DFT results

We ran DFT (PBEsol) on tetragonal BiGe2LiO6 in P4/mmm (remark: doubtful: it includes the strain energy of another functional's geometry) and found that its formation energy is -1.50 eV per atom. When wurtzite MgTe in P63mc (at 3 GPa) is calculated with DFT (PBEsol), the volume is 31.0 Å³ per atom. Measurements on MgTe (P63mc) at ambient pressure find a volume of 32.42 Å³/atom (diffraction). When cubic CaF2 (calcium fluoride) in Fm-3m is calculated with DFT (PBE), the static dielectric constant is 8.4. Measurements on CaF2 (Fm-3m) find a static permittivity of 6.7. We ran PET-OMat-S (machine-learned potential) on monoclinic As5Ga8In2Sb5 in Cm and found that its lowest optical phonon at the zone centre (negative if imaginary) is 30.06 cm⁻¹. We ran SevenNet-l3i5 (machine-learned potential) on orthorhombic HfO6Sr2Zr in Pmma and found that its highest zone-centre vibration of the computed cell is 782.7 cm⁻¹ and its energy relative to the C2/m order is 1.027 meV/atom. When hexagonal Ba6GeN2Te in P-6m2 (+1% (0001) biaxial strain) is calculated with HSE06@PBE, the theoretical smallest direct gap is 0.760 eV. We ran PBE+D3(BJ) on monoclinic SSe3W2 in Cm (-1.5% (100) biaxial strain) and found that its volume is 18.9 Å³ per atom. When alpha-MnTe in P63/mmc (-3% biaxial strain in the (0001) plane, other dimensions held) is calculated with DFT (PBEsol) (remark: doubtful), the density of states within about 0.2 eV of the Fermi level is 0.230 states/eV per atom. We ran SevenNet-l3i5+D3(BJ) (machine-learned potential) on monoclinic O9Pb3Ti2Zr in Pm (remark: without LO-TO splitting) and found that its highest zone-center phonon is 796 cm⁻¹. We ran DFT (PBEsol) on tetragonal Mg3SeTe2 in I-4m2 and found that its hole mass (harmonic mean over directions) is 0.429 m_e, its shear modulus (Hill average) is 12.53 GPa, its Young's modulus (Hill average) is 34.01 GPa, its elastic constant C11 is 61.30 GPa and its elastic constant C12 is 24.90 GPa. We ran revPBE on Ru3NiSi4 in Pm and found that its density of states within about 0.2 eV of the Fermi level is 0.471 states/eV per atom. We ran DFT (PBEsol) on rhombohedral InO3Sc in R3c (+0.75% (10-10) biaxial strain) and found that its hole mass (harmonic mean over directions) is 1.779 m_e, its energy relative to the unstrained cell is 0.935 meV/atom and its mean in-plane stress, positive in tension is 1.884 GPa.